Calculated properties

rev-vdW-DF2 gives 3R-MoS2 (space group R3m) (-0.8% biaxial strain in the (0001) plane) a strain normal to the (0001) plane of 0.498 %.
r2SCAN+rVV10 predicts that LiPS (space group P21/m) has a density of 2.092 g/cm³, a mean distance to the nearest neighbour of 2.198 Å, a lattice constant a of 4.453 Å, a lattice constant b of 3.670 Å, a lattice constant c of 6.825 Å and a β of the conventional cell of 95.12 °.
PET-OMAD-S (machine-learned potential) predicts that AgTaZr (space group P4/nmm) has a shear modulus (Hill average) of 45.85 GPa, a Young's modulus (Hill average) of 122.9 GPa, an elastic constant C11 of 163.5 GPa, an elastic constant C12 of 115.0 GPa, an elastic constant C13 of 105.0 GPa and an elastic constant C33 of 175.6 GPa.
SOGGA11 gives Mg2SeTe (space group R-3m) (+0.5% uniaxial strain along [1-100]) a lowest optical phonon at the zone centre (negative if imaginary) of 87.28 cm⁻¹.
DFT (r2SCAN) gives RuFeSi2 (space group P4/mmm) a volume of 11 Å³/atom.
DFT (r2SCAN) gives Ni4W (space group I4/m) (+2% uniaxial strain along [100]) a density of states within about 0.2 eV of the Fermi level of 0.854 states/eV per atom, an energy relative to the unstrained cell of 2.629 meV/atom and a uniaxial stress, positive in tension of 3.899 GPa.
DFT-LDA predicts that CoFeTiSi (space group F-43m) (-0.75% biaxial strain in the (001) plane) (remark: doubtful: the smearing may have much effect on the result) has a net moment of 0.2 μB/atom. Experiment gives unstrained CoFeTiSi (F-43m) a saturation moment per atom of 0.3108 μB (magnetometry).
AM05 gives ScZn2LiO4 (space group I-42m) a hole mass (harmonic mean over directions) of 2.772 m_e.
TASK gives Pb4GeSn3 (space group Amm2) a calculated band gap of 0.0 eV.
HISS predicts that Pt2MoW (space group Pmmm) (on the lattice of WMoRh2) has a density of states within about 0.2 eV of the Fermi level of 0.654 states/eV per atom.
DFT (r2SCAN) gives cuprite red copper oxide (+2% biaxial strain in the (110) plane) a density of 6.190 g/cm³, a mean distance to the nearest neighbour of 1.842 Å, a shortest distance from O to its first shell of neighbours of 1.840 Å, a longest distance from O to its first shell of neighbours of 1.845 Å and a strain normal to the (110) plane of -3.592 %. When unstrained Cu2O (Cu2O type, Pn-3m) is measured, the density is 6.1 g/cm³ (293 K, X-ray density).
HSE06+BSE gives BaB2HfO6 (space group R-3) a binding energy of the lowest direct exciton of 1.023 eV and a refractive index at 589 nm with excitons of 1.879.
DFT-LDA gives Ir3Fe (space group P4/mmm) a volume of 13 Å³/atom.
r2SCAN+rVV10 predicts that α-plumbous oxide (-1.5% uniaxial strain along [001]) has a volume of 20 Å³/atom. Measurements on unstrained PbO (P4/nmm) find a volume of 19.65 Å³/atom (30 K, diffraction).
DFT (r2SCAN) predicts that TiTaAl2 (space group Cmmm) has a phonon-limited resistivity at 300 K of 16 μΩ cm.
EV93 predicts that HgCdC4N4S4 (space group I-4) has a mean electronic relative permittivity of 3.342, a long-wavelength refractive index (mean over directions) of 1.828 and a birefringence (extraordinary less ordinary index) of -0.217. When it is measured, the refractive index is 1.9814 (single crystal, at 589.3 nm, in the basal plane, 293 K).
DFT (r2SCAN) predicts that NiB (space group Cmcm) (-1.5% uniaxial strain along [010]) has a lowest optical phonon at the zone centre (negative if imaginary) of 209.5 cm⁻¹.
DFT (r2SCAN) predicts that Ca5SSe4 (space group Immm) has a density of 3.552 g/cm³, a mean distance to the nearest neighbour of 2.928 Å, a lattice constant a of 4.167 Å, a lattice constant b of 5.900 Å, a lattice constant c of 20.85 Å and a mean distance from the Ca site to its 6 nearest neighbours of 2.949 Å.
DFT (r2SCAN) gives Rh2ZnIn (space group P4/mmm) (-1% biaxial strain in the (110) plane) a strain normal to the (110) plane of 0.807 %.
DD-PBE0 predicts that calcium wolframate (CaWO4) (space group I4_1/a) has a calculated band gap of 6.7 eV.
rVV10 gives ZnAuTa2 (space group P4/mmm) a volume of 17 Å³/atom.
MS1 predicts that Al3CuLa3Si2 (space group P-62m) has a density of states within about 0.2 eV of the Fermi level of 0.494 states/eV per atom.
hybrid DFT (HSE06) predicts that RhCuW2 (space group Pmm2) (remark: without LO-TO splitting) has a top optical phonon of 241 cm-1.
MACE-MPA-0 (machine-learned potential) predicts that Al2CaC2 (space group P-3m1) has a volume of 13 Å³/atom.
DFT (r2SCAN) gives Ag2S3Mo3O16 (space group C2) an energy of formation of -1.4 eV/atom.
MACE-MPA-0 (machine-learned potential) predicts that TiCr5 (space group C2/m) (-0.8% biaxial strain in the (010) plane) has a volume of 12 Å³/atom.
hybrid DFT (HSE06) predicts that GeSiO4 (space group Cmmm) (at 9 GPa) has a calculated band gap of 5.7 eV.
MACE-MPA-0+D3(BJ) (machine-learned potential) gives strontium yttrium niobate (Sr2YNbO6) (space group C2/m) (remark: without LO-TO splitting) a top optical phonon of 749 cm-1.
DFT (PBEsol) predicts that ZnBaAsH (space group P4/nmm) has a calculated smallest direct gap of 0.171 eV.
PET-MAD-S 1.6 (machine-learned potential) predicts that In4As2PSb (space group I-4) (-1% biaxial strain in the (001) plane) has a lowest optical phonon at the zone centre (negative if imaginary) of 51.73 cm⁻¹.
PET-MAD-S 1.6+D3(BJ) (machine-learned potential) gives BiCaSrBr (space group R3m) a volume of 34 Å³/atom.
DFT (r2SCAN) gives CaCu2SiS4 (space group I-42m) (on the lattice of SrCu2SiS4) a mean distance to the nearest neighbour of 2.296 Å and a mean distance from the Ca site to its 4 nearest neighbours of 2.900 Å.